DFT results

Experimentally, LuNiSb (F-43m) has a volume of 20.04 Å³/atom (diffraction). When half-Heusler LuNiSb (space group No. 216) is calculated with PET-OMat-S (machine-learned potential), the volume is 20.4 Å³/atom.